As measured, CeO2 (Fm-3m) has a volume of 13.20 Å³/atom (diffraction). We ran vdW-DF-cx on ceria (CeO2) (Fm-3m) and found that its V/N is 13.3 Å3/atom. We ran DFT-PBEsol on BaCuFTe (P4/nmm, no. 129) and found that its V/N is 22.0 Å3/atom. As measured, FeCr2O4 (Fd-3m) has a volume of 10.50 Å³/atom (diffraction). We ran revPBE+D3 on spinel ferrous chromite (remark: D3 may have made this false) and found that its V/N is 10.3 Å3/atom. In experiments on SrCl2 (Fm-3m), the volume is 28.30 Å³/atom (diffraction). When cubic strontium dichloride is calculated with B3LYP, the V/N is 29.7 Å3/atom. When Tl2Hg3Se4 (C2/c) is measured, the volume is 27.26 Å³/atom (293 K, diffraction). We ran r²SCAN+rVV10 on Tl2Hg3Se4 (C2/c) and found that its V/N is 27.7 Å3/atom. In experiments on FeSO4·H2O (C2/c), the volume is 10.12 Å³/atom (298 K, diffraction). We ran DFT (r2SCAN) on szomolnokite (FeSO4·H2O) (C2/c, no. 15) and found that its V/N is 10.1 Å3/atom. When K6P5S20Yb3 (C2/c, no. 15) is calculated with DFT (LDA), the V/N is 26.0 Å3/atom. When IrSn2 (Fm-3m) is measured, the volume is 21.22 Å³/atom (diffraction). We ran PBE+D3 on IrSn2 (Fm-3m, no. 225) and found that its V/N is 21.5 Å3/atom. When chalcopyrite cadmium germanium diarsenide is calculated with rev-vdW-DF2, the V/N is 25.7 Å3/atom. When KCoF3 (Pm-3m) is measured, the volume is 13.49 Å³/atom (diffraction). When perovskite potassium trifluorocobaltate(II) (Pm-3m, no. 221) is calculated with r²SCANh, the V/N is 13.3 Å3/atom. When BaZrO3 (Pm-3m) is measured, the volume is 14.73 Å³/atom (diffraction). When cubic barium zirconium oxide (Pm-3m, no. 221) is calculated with RPBE, the V/N is 15.5 Å3/atom. We ran DFT (LDA) on half-Heusler BiLaPd and found that its V/N is 26.0 Å3/atom. We ran SCAN on KGaSnSe4 (I222) and found that its V/N is 31.4 Å3/atom. Measurements on FeCl2 (R-3m) find a volume of 21.91 Å³/atom (diffraction). We ran PBE+D3 on CdCl2-type iron dichloride (remark: D3 may have made this false) and found that its V/N is 20.6 Å3/atom. We ran vdW-DF-cx on FeGeH6O6 (P1, no. 1) and found that its V/N is 7.4 Å3/atom. When FeB-type TiSi (Pnma) is calculated with vdW-DF-cx, the V/N is 14.6 Å3/atom. When MnTe2 (Pa-3) is measured, the volume is 27.89 Å³/atom (diffraction). We ran optB88-vdW on pyrite-type MnTe2 (Pa-3) and found that its V/N is 24.6 Å3/atom. We ran DFT (r2SCAN) on CdS4Sc2 (Fd-3m, no. 227) and found that its V/N is 22.4 Å3/atom. Experimentally, Cu2NiSn (Fm-3m) has a volume of 13.26 Å³/atom (diffraction). When Heusler Cu2NiSn is calculated with hybrid DFT (HSE06), the V/N is 13.7 Å3/atom. Measurements on GeI2 (P-6m2) find a volume of 32.94 Å³/atom (diffraction). When 1T-germanium(II) iodide is calculated with DFT (r2SCAN), the V/N is 37.7 Å3/atom. In experiments on FeOCl (Pmmn), the volume is 16.47 Å³/atom (diffraction). When iron(III) oxychloride (Pmmn, no. 59) is calculated with DFT (r2SCAN), the V/N is 16.8 Å3/atom. Measurements on Ni3B (Pnma) find a volume of 9.48 Å³/atom (293 K, diffraction). We ran r²SCANh on trinickel boride (Pnma, no. 62) and found that its V/N is 9.1 Å3/atom. We ran LAK on C15 LuFe2 (Fd-3m) and found that its V/N is 17.2 Å3/atom. Measurements on MnB (Pnma) find a volume of 8.59 Å³/atom (300 K, diffraction). When FeB-type MnB (Pnma) is calculated with SCAN, the V/N is 8.3 Å3/atom. In experiments on CaO6Sr2W (P21/c), the volume is 13.84 Å³/atom (293 K, diffraction). We ran vdW-DF-cx on double perovskite CaO6Sr2W (P2_1/c, no. 14) and found that its V/N is 13.8 Å3/atom. When CuAl2 (I4/mcm) is measured, the volume is 14.96 Å³/atom (diffraction). We ran DFT (r2SCAN) on C16 copper dialuminide and found that its V/N is 14.4 Å3/atom. When VSi2 (P6422) is measured, the volume is 12.82 Å³/atom (diffraction). When C40 vanadium disilicide (P6_422, no. 181) is calculated with PBE+D3, the V/N is 12.2 Å3/atom. We ran rev-vdW-DF2 on Rh2TiSn (I4/mmm) and found that its V/N is 15.6 Å3/atom. Measurements on NiO (Fm-3m) find a volume of 9.12 Å³/atom (diffraction). When rocksalt nickel monoxide is calculated with DFT-PBE, the V/N is 9.2 Å3/atom. When SmAlO3 (Pnma) is measured, the volume is 10.46 Å³/atom (diffraction). We ran optB88-vdW on orthorhombic samarium monoaluminate and found that its V/N is 10.6 Å3/atom. Experiment gives TiPtSn (F-43m) a volume of 19.48 Å³/atom (diffraction). We ran PBE0 on half-Heusler TiPtSn (F-43m) and found that its V/N is 19.5 Å3/atom. Experiment gives Bi2Ge3O9 (P63/m) a volume of 14.86 Å³/atom (diffraction). We ran DFT-PBE on Bi2Ge3O9 (P63/m) and found that its V/N is 15.9 Å3/atom.